With SevenNet-l3i5 (machine-learned potential), we obtain for orthorhombic Ta$_2$WVC$_4$ [Pmm2] an enthalpy of formation of -0.2 eV/atom. Calculations on BeZnTeSe [P1] with r2SCAN yield a Se–neighbour distance averaged over the 4 closest atoms of 2.380 Å. With HSE06, we obtain for monoclinic FeBiTe [P2$_1$/c] (remark: doubtful: the cells may differ in a second way, such as a distortion that only some of them made, so their differences needn't come from the stated change) a calculated minimum direct band gap of 1.007 eV. Calculations on cubic Ta$_3$Ru [Fm-3m] with rev-vdW-DF2 yield an enthalpy of formation of -0.2 eV/atom. Calculations on rhombohedral LaScIn$_2$O$_6$ [R-3] (keeping the LaAlIn$_2$O$_6$ lattice) with HSE06 yield a lowest zone-centre optic mode frequency (negative when imaginary) of 113.0 cm^-1. With r2SCAN, we obtain for orthorhombic Cs$_4$BiAsSb$_4$ [Fmm2] a V/N of 49 A^3/atom. With HSE06, we obtain for tetragonal RuCo$_2$GeSi$_2$ [P4mm] a compression modulus of 218 GPa. Calculations on triclinic ordered Hf$_{0.75}$Ti$_{0.25}$Se$_2$ [P1] with rVV10 (remark: doubtful: it includes the strain energy of another functional's geometry) yield a mixing energy relative to HfSe$_2$ and TiSe$_2$ in the P21/c structure of 8.281 meV atom⁻¹. With PBEsol, we obtain for cubic HfRuRhIn [F-43m] a lowest zone-centre optic mode frequency (negative when imaginary) of 154.2 cm^-1, an electron-phonon coupling constant λ of 0.044 and an electronic MFP λ$_e$ (T = 300 K) of 60.34 nm. With rev-vdW-DF2, we obtain for rhombohedral Sb$_2$Se$_2$Te [R-3m] (ε_[0001] = -3%, uniaxial) a V/N of 29 A^3/atom. Experimentally, unstrained Sb2Se2Te (R3m) has a volume of 28.79 Å³/atom (diffraction). Calculations on rhombohedral Cu$_3$TaSe$_3$Te [R3m] with TM yield an enthalpy of formation of -0.4 eV/atom. Calculations on PbSn2ZnS4 [Cm] with r2SCAN yield an enthalpy of formation of -0.6 eV/atom. Calculations on InScCu2 [Immm] with MS-PBEl yield a N(E) within ~0.4 eV of E$_F$ of 0.357 states/eV per atom. Calculations on NiAs-type AuSn with HSE06 (remark: without LO-TO splitting) yield a highest Γ-point phonon frequency of 154 cm^-1. With r2SCAN, we obtain for TaPt3Zn2 [P4/mmm] (on the lattice of VPt3Zn2) a calculated bandgap energy of 0.0 eV. Calculations on fluorite-type PtIn$_2$ (ε_[110] = +1.5%, uniaxial) with SCAN+rVV10 yield a V/N of 21 A^3/atom. In the lab, unstrained PtIn2 (Fm-3m) shows a volume of 21.37 Å³/atom (diffraction). With r2SCAN+D3(BJ), we obtain for GeSiC2 [P-6m2] (+1.5% uniaxial strain along [1-100]) an average lateral strain of -0.229 %. With r2SCAN, we obtain for monoclinic CdZn$_2$SSe$_2$ [Cm] a lowest zone-centre optic mode frequency (negative when imaginary) of 52.99 cm^-1, a Tr(κ$_L$)/3 at room temperature of 8.123 W m⁻¹ K⁻¹ and a Tr(κ$_L$)/3 at room temperature with zero isotopic mass variance of 8.335 W m⁻¹ K⁻¹. Calculations on trigonal Hf$_3$Pt$_2$SSe$_9$ [P3m1] (ε_[1-100] = +1%, uniaxial) with r2SCAN+rVV10 yield a cell parameter a of 3.744 Å, a unit-cell edge length c of 29.47 Å, a mass per unit volume of 7.789 g/cc, a ⟨d$_{NN}$⟩ of 2.588 Å, a d$_{min}$(Hf–first shell) of 2.550 Å and a maximum first-shell bond length around hafnium of 2.685 Å. With PBEsol, we obtain for tetragonal SrMg$_6$Al$_2$ [P4/mmm] (remark: without LO-TO splitting) a highest Γ-point phonon frequency of 323 cm^-1. With PET-OMat-S (machine-learned potential), we obtain for tetragonal Co$_2$CuAl [I4/mmm] a compression modulus of 158 GPa. Calculations on orthorhombic Zn$_3$Ag [Cmmm] with N12 yield a V/N of 15 A^3/atom. With LDA, we obtain for trigonal SrFe$_2$O$_6$ [P-31m] (keeping the SrRu$_2$O$_6$ lattice) a net magnetic moment μ of 0.6 Bohr magnetons per atom. Calculations on tetragonal ordered Cs$_{1.5}$Rb$_{0.5}$Te [P-4m2] (-0.75% isotropic strain within the (001) plane) with r2SCAN+D3(BJ) yield a V/N of 56 A^3/atom. With HSE06, we obtain for cubic HfZrMoCu [F-43m] a compression modulus of 147 GPa. Calculations on orthorhombic ordered KNa$_{0.5}$Li$_{0.5}$ZnSe$_2$ [C222] with r2SCAN+SOC yield an enthalpy of formation of -1.2 eV/atom. Calculations on rhombohedral RbAsTe$_2$ [R3m] with r2SCAN yield an enthalpy of formation of -0.5 eV/atom. With r2SCAN+D4, we obtain for trigonal SrCuO$_6$I [P312] (ε_[1-100] = -0.75%, uniaxial) a V/N of 13 A^3/atom. With r2SCAN, we obtain for monoclinic Sr$_2$ZnNAs [P2$_1$/m] an average distance from the Sr site to the atoms in its nearest-neighbour shell of 2.649 Å. Calculations on rhombohedral CuSiAsTe [R3m] with HLE17 yield a N(E) within ~0.2 eV of E$_F$ of 0.218 states/eV per atom and an avg. Fermi velocity v$_F$ of 3.355 10⁵ m/s. Calculations on rhombohedral AuLiF$_6$ [R-3] with PBE0 yield a calculated minimum direct band gap of 4.998 eV. Calculations on triclinic MgCd$_2$S$_2$Se [P1] with r2SCAN (remark: without LO-TO splitting) yield a highest Γ-point phonon frequency of 296 cm^-1.